formula; symmetry; system; method; remark; calculated smallest direct gap [eV]; observed
pyrite-type magnesium dioxide; -; -3% biaxial strain parallel to (001); DFT-PBEsol; -; 4.129; MgO2 (Pa-3): optical gap = 4.41 eV (nanostructure, UV-Vis absorption)
monoclinic zirconium trisulphide (ZrS3); P21/m; uniaxial strain ∥ [010]: -1.5%; GLLB-SC; -; 2.074; unstrained ZrS3 (ZrSe3 type, P21/m): smallest direct gap = 2.57 eV (single crystal, E perpendicular to b, optical absorption)
monoclinic aluminum orthoniobate; -; -2% biaxial strain parallel to (001); hybrid DFT (HSE06); -; 5.386; -
monoclinic ordered Ba0.2Ca0.8Te; C2/m; -1.5% biaxial strain parallel to (001); DFT-PBEsol; -; 1.857; -
ceria (ceric oxide); Fm-3m; -0.8% biaxial strain parallel to (001); HSEsol; -; 3.767; unstrained CeO2 (cubic fluorite, Fm-3m): smallest direct gap = 3.27 eV (powder, UV-vis absorption)
tetragonal Ga3P2As; I-4m2; -2% biaxial strain parallel to (001); SCAN; -; 1.723; -
SnSi3; Imm2; -0.8% uniaxial strain along [001]; DFT-PBEsol; doubtful: the gap is so narrow that the bands may be crossed or inverted; 0.234; -
wurtzite carborundum; -; shear strain of +4.5% between the [1-100] and [0001] directions; hybrid DFT (HSE06); -; 5.115; unstrained SiC (3C, F-43m): smallest direct gap = 6.0 eV (298 K)
trigonal Na6OSe2; P-3m1; lattice fixed to that of Na6OTe2; hybrid DFT (HSE06); -; 2.031; -
orthorhombic carbon diselenide (CSe2); C2221; -; PBEsol+D3(BJ); -; 0.839; -
tetragonal ReAlSi; P4/nmm; -; evGW0@r²SCAN; -; 1.113; -
delafossite copper aluminum dioxide; R-3m; +1.6% [11-20] uniaxial strain, lateral dimensions fixed; hybrid DFT (HSE06); -; 4.016; -
monoclinic Na2LaBiTeS3; Pm; uniaxial strain ∥ [001]: -0.5%; hybrid DFT (HSE06); -; 2.661; -
tetragonal ordered GaMo0.5W0.5O4F; P-4m2; uniaxial strain ∥ [100]: +1.6%; r²SCAN+D3(BJ); -; 3.693; -
tetragonal InGa2Al3P6; P-4m2; under an applied pressure of 1.5 GPa; LAK; -; 2.361; -
trigonal Ba3SrTa2O9; P-3m1; -; rev-vdW-DF2; -; 3.641; -
Li3LaAs2; P-3m1; -; optB88-vdW; -; 0.907; -
orthorhombic CuBiS2; Pnma; -; hybrid DFT (HSE06); -; 1.477; band gap = 1.65 eV (approximate value)
R-diniobium pentoxide; -; +2% [010] uniaxial strain, lateral dimensions fixed; DFT (r2SCAN); -; 3.301; unstrained Nb2O5 (orthorhombic, Pbam): band gap = 3.5 eV
monoclinic CsKPdO2; C2/m; -; hybrid DFT (HSE06); -; 3.336; -
orthorhombic Al3BP4; Amm2; lattice fixed to that of Ga3BP4; HISS; -; 2.157; -
Mg3Zn4Te7; R3m; -; r²SCANh+SOC; -; 2.144; -
monoclinic Cd3PBrI2; Pm; -; hybrid DFT (HSE06); -; 2.132; -
tetragonal InScB2As4; I-42m; -; hybrid DFT (HSE06); -; 0.651; -